{"formula": "Y3In2N5", "sg": "R-3m", "xc": "DFT-PBEsol", "average volume per atom [Å³/atom]": 13.6}
{"formula": "MgZnO2", "sg": "P4mm", "xc": "DFT-PBEsol", "theoretical energy gap [eV]": 1.82, "observed": "MgZnO2 (alloy, P63mc): band gap = 4.5 eV (film)"}